Calculated properties

Formula & Space group & Case & measured & Theory & Remark & Result \\
\hline
HfSSe & - & atomically thin sheet & - & DFT (r2SCAN) & - & theoretical band gap 1.24 eV \\
Li$_{2}$PdIn & #216 & - & - & r2SCAN+rVV10 & doubtful; without LO-TO splitting & top zone-centre optical mode 378 cm-1 \\
ZrWC & #156 & - & - & DFT (r2SCAN) & - & unit-cell parameter a 3.139 angstrom; cell length c 5.070 angstrom; ρ 11.02 g/cm3; mean nearest-neighbour distance 2.196 angstrom; shortest bond length from W to its first coordination sphere 2.150 angstrom; d$_{max}$ from W to its first coordination shell 2.150 angstrom \\
TlNdTe$_{2}$ & #166 & on the lattice of CsNdTe2 & - & DFT (PBEsol) & - & net magnetic moment μ 0.75 μB per atom \\
HfZrN$_{2}$ & #187 & -0.8% uniaxial strain along [1-100] & - & DFT (PBEsol) & - & avg. transverse strain ε$_{T}$ 0.173 % \\
Sn2CdSeTe2 & P3m1 & on the lattice of Sn2GeSeTe2 & - & DFT (PBEsol) & - & theoretical band gap 0.00 eV \\
NbRhCoAg & #47 & +1% biaxial strain in the (001) plane & - & DFT (r2SCAN) & - & d$_{max}$ from Ag to its first coordination shell 2.852 angstrom; (001) out-of-plane strain -1.024 % \\
D019 Ti$_{3}$Ga & #194 & -0.75% uniaxial strain along [11-20] & unstrained Ti3Ga (P63/mmc): volume = 16.54 Å³/atom (diffraction) & DFT (PBEsol) & - & volume per atom 15.7 Å3/atom \\
HfTiS$_{6}$ & - & atomically thin sheet & - & DFT (PBE) & - & theoretical direct gap E$_{g}$,dir 0.587 eV \\
Cu1 N4 Sc2 Si1 & P-6m2, no. 187 & - & - & SevenNet-l3i5 (machine-learned potential) & - & lowest optical phonon frequency at Γ (imaginary shown as negative) 92.93 cm-1 \\
LaAlO$_{3}$ & #74 & - & LaAlO3 (perovskite, R-3c): band gap = 5.6 eV & HSE06@PBE & - & theoretical direct gap E$_{g}$,dir 5.660 eV \\
Sc4AlN5 & R-3m & - & - & MACE-MPA-0 (machine-learned potential) & - & incompressibility 209 GPa \\